Simulation summary

We ran r²SCAN on a two-dimensional (2D) nanosheet of GaGe₂SbS₅ and found that its mean nearest-neighbour distance is 2.594 Å, its vertical distance between the top and bottom atoms is 12.33 Å, its unit-cell edge length a is 3.752 Å and its Ga-site bond length averaged over the 6 nearest neighbours is 2.576 Å.

When GaAlO₃ (Pmn2₁, orthorhombic) (biaxially strained by -1% in the (001) plane) is calculated with HSE06@PBE, the calculated smallest direct gap is 4.355 eV. In the lab, GaAlO3 (alloy, R-3c) shows a band gap of 6.45 eV (film, XPS energy-loss onset).

When anti-CdCl2-type cesium oxide (external pressure of 1 GPa) is calculated with r²SCAN, the relative change in volume ΔV/V_0 is -7.785 %.

When rutile-type magnesium hydride is calculated with PBEsol, the conduction-band effective mass is 0.48 m0.

We ran GLLB-SC on a two-dimensional (2D) nanosheet of SnMgO₂ (+1% in-plane biaxial strain) (remark: doubtful) and found that its conduction-band effective mass is 0.77 m0.

We ran LDA on aluminum nitride (AlN) (P6₃/mmc, hexagonal) and found that its calculated bandgap is 1.96 eV. When AlN (2H, P63mc) is measured, the band gap is 6.2 eV (direct).

We ran LAK on ReMoO₆ (P4/mmm, tetragonal) (constrained to the CrMoO₆ lattice) and found that its density of states N(E) averaged over approximately E_F ± 0.2 eV is 0.149 states/eV per atom.

When BaPbZr2O6 (Pmm2) is calculated with PBEsol, the ε(0) is 77.9.

When Hf₃Mo₂CrN₆ (P3m1, trigonal) (-1% strain applied along the [11-20] axis) is calculated with PBEsol (remark: not the ground state), the atomic volume is 10.5 Å³ per atom.

When K₂CoP₂ (Cmcm, orthorhombic) is calculated with PBE, the maximum local spin moment is 0.820 μB.

When RbLuSe2 (R-3m) (+1.5% uniaxial strain along [0001]) is calculated with PBE, the wavenumber of the lowest-lying optical phonon at the Brillouin zone centre (negative if imaginary) is 59.92 1/cm.

We ran PBE on epsilon-cobalt monosilicide and found that its atomic volume is 11.0 Å³ per atom.

When MgZnSn2O6 (R3) is calculated with LDA, the crystal density is 6.420 g/cm3, the mean nearest-neighbour distance is 2.008 Å, the unit-cell edge length a is 5.225 Å, the unit cell dimension c is 13.88 Å and the Sn-site bond length averaged over the 6 nearest neighbours is 2.062 Å.

We ran HSE06 on Pb₃Nb₂O₈ (C2, monoclinic) and found that its calculated smallest direct gap is 4.622 eV.

We ran PET-OMat-S (machine-learned potential) on PdPb₂ (I4/mcm, tetragonal) (biaxially strained by +1.5% in the (001) plane) and found that its E(ε) − E(0) is 2.389 meV/atom and its mean in-plane stress σ_∥ (positive = tensile) is 0.909 GPa.

When Zr6Al2CO (C2/m) (-1.2% biaxial strain in the (001) plane) is calculated with PBEsol, the density of states N(E) averaged over approximately E_F ± 0.2 eV is 0.634 states/eV per atom, the E(ε) − E(0) is 4.375 meV/atom and the mean in-plane stress σ_∥ (positive = tensile) is -3.363 GPa.